First-principles data

Compound & observed & Functional & Formation energy [eV per atom] \\
\hline
cubic Nb3Sn & NbSn0.3333 (alloy, Pm-3n): formation enthalpy = -21.59 kJ/mol (298 K, Knudsen effusion mass spectrometry at high temperature) & hybrid DFT (HSE06) & -0.28 \\